Simulation summary

r²SCAN-D4//ωB97X-D3(BJ) gives the reaction TaClBr4(g) + e⁻ → TaClBr3(g) + Br⁻(g) (remark: not checked against measurements) a thermochemical threshold energy at 0 K of -0.30 eV.
r²SCAN on HSE06 geometries gives a gallium antisite on the nitrogen site in α-GaN (charge +2, spin 1, about C3v symmetry, nucleus: N with 4 Ga at 1.89 to 2.00 Å, 3.15 Å from the atom with the most spin, mean of 3 alike) a quadrupole coupling eQVzz/h of ¹⁴N of -0.66 MHz and a net spin on the atom (in its Voronoi cell) of 0.013 electrons.
r2SCAN predicts that an O atom (bonded to 2 In and 1 Zn; 2.24 Å from the defect) at interstitial H (charge -1; as a hydroxyl; nearest metals In at 2.5 Å, In at 2.7 Å, Zn at 2.7 Å, In at 2.7 Å and In at 2.9 Å) in a-InGaZnO4 at a low density of 5.53 g/cm³ (remark: such values missed their lab check; a learned potential made the glass; metals trap two of the electrons, and in HSE06 such forms are almost never as stable as charge +1; includes a lasting rearrangement of the glass) has a quadrupole coupling C_Q of ¹⁷O of 4.75 MHz and a field-gradient asymmetry η of 0.10.
RPBE-D3//r²SCAN+rVV10 predicts that Hf(OMe)4 adsorbed on amorphous SiO2 with 2.1 OSiMe3 and 2.1 OH per nm² (coverage 0.69 per nm², reacted: HfC4H13O4 (with H from the surface, on O)) (remark: not checked against measurements; one small patch, and a learned potential made the glass; counts from the monomer, though the vapour can be largely dimers; the surface is metastable, as it has a lower form; other products may be lower) has a reactive adsorption energy from the gas (negative if exothermic) of -1.09 eV.
r²SCAN+rVV10 predicts that polar orthorhombic (Pca21) Hf0.5Zr0.5O2 with Gd on 12.5% of the cation sites, Ti on 6.25% of the cation sites and compensating vacancies on 3.12% of the O sites (stress-free, one quasi-random Hf13Zr13Gd4Ti2O62 cell, lowest unconstrained path found for polarization reversal in 32 formula units) (remark: not checked against measurements; the polar phase is strongly distorted) has a switching barrier of 62.4 meV per formula unit.
r²SCAN+rVV10 predicts that wurtzite AlN doped with La (25% of all cation sites), with the dopants restricted to alternating c-planes (Al36La12N48 cell at its equilibrium lattice parameters) has a volume per cation site of 25.50 Å³, a c/a ratio of 1.630 and a mean internal parameter u of 0.3788.
DD-PBE0 on r²SCAN+rVV10 geometries gives SrHfO3 [Pnma] a calculated band gap of 6.39 eV. As measured, SrHfO3 (Pnma) has a band gap of 6.1 eV (film, spectroscopic ellipsometry).
r²SCAN-D4//ωB97X-D3(BJ) gives the gas-phase dissociation P(O)H2 → PH2 + O (remark: not checked against measurements) a bond dissociation energy at 0 K of 4.76 eV.
rev-vdW-DF2 gives the band of the Ge-Cl stretch of Cl bonded to Ge (one mode per cell) at the reacting site before the step H* + Cl* → HCl(g) (at the two atoms of one dimer (Si-H and Ge-Cl)) on otherwise uncovered (001) face of silicon in its 2×1 reconstruction (cell covering 2.4 square nanometres) (remark: not checked against measurements) an infrared intensity (per cell, field normal to the surface) of 15 km/mol.
r2SCAN gives Zn at the (10-11)[1-210] symmetric tilt grain boundary in hcp Ru (substituting on the most compressed Ru site, one solute atom per 0.66 nm²) (remark: this method missed its lab check) a segregation energy from a substitutional site in bulk Ru (negative if bound) of -0.54 eV.
r²SCAN+rVV10 predicts that a free-standing (110) film of 8 cation layers cut from monoclinic (P21/c) Hf0.5Zr0.5O2 (Hf and Zr in alternate planes, with 2 × (O replaced by 2 F) on each face per 38 Å² cell) (remark: not checked against measurements; the k-mesh can miss a band edge) has an ionisation energy (face with the higher vacuum level) of 9.81 eV, an ionisation energy (face with the lower vacuum level) of 9.74 eV, an electron affinity (face with the higher vacuum level) of 5.27 eV, an electron affinity (face with the lower vacuum level) of 5.20 eV and a calculated band gap (counting any surface states) of 4.54 eV.
r²SCAN-D4//PBE0-D3(BJ) predicts that gaseous WOF has an energy of the broken-symmetry doublet relative to the quartet of 33.1 kJ/mol.
ωB97M-V/SMD//B3LYP-D4 predicts that HF attack on an Al(OH)2(H2O)-NHAl(OH)2(H2O) cluster representing AlN with Al–N bond rupture in aqueous medium (pathway with the entering group first bound to the metal, at 1 M etchant with 3 more explicit waters) (remark: this method missed its lab check; includes the metal's uptake of water; the metal may hold too few waters; forms with a further bridge, which can be much lower, were left out) has an electronic energy of the reactant complex relative to the separated reactants of -91.2 kJ/mol, an electronic energy of the first transition state relative to the separated reactants (Al-F forms and H transfer) of -56.7 kJ/mol, an electronic energy of the intermediate relative to the separated reactants (with the bond whole and a new group other than water on the metal) of -115.0 kJ/mol, an electronic energy of the second transition state relative to the separated reactants (Al-N breaks) of -66.9 kJ/mol and an electronic energy of the product complex relative to the separated reactants of -150.9 kJ/mol.
DD-r²SCAN predicts that a vacancy of C in C [Fd-3m] (in its lowest form at each charge) has a relaxation volume (charge -1, Fermi level at the valence band top) of 0.7 Å³, a relaxation volume (charge -1, Fermi level at the conduction band bottom) of -0.2 Å³, a slope of the formation energy with tensile biaxial strain in the (001) plane (charge -1, Fermi level at the valence band top) of -35 meV/% and a slope of the formation energy with tensile strain under uniaxial stress along [110] (charge -1, Fermi level at the valence band top) of -17 meV/%.
ωB97M-V/C-PCM//B3LYP-D4 predicts that the aq. reaction producing CH3COOH + Si(OCH3)(OSiH3)3 from CH3C(O)OOH + Si(CH3)(OSiH3)3 (undissociated solutes at 1 mol L⁻¹ in pure water, no explicit solvent molecules) (remark: checked against only a few measurements) has a Gibbs energy of reaction at 25 °C of -325.1 kJ/mol.
RPBE predicts that Al substituting for Ni at the coincidence interface of NiAl(110) with bcc Ta(110) (one antisite atom per 0.70 nm², matched at 2:3 surface cells, rotated by 0°, Ta strained by 0.1% and 0.1%) (remark: the same calculation in r2SCAN missed its lab check; an idealized interface, with no sites tried inside the Ta; the conductor would break within itself first) has a Rice-Wang change in the work of separation per antisite atom (negative if embrittling) (antisite atom on the Ta fracture surface) of -0.02 eV.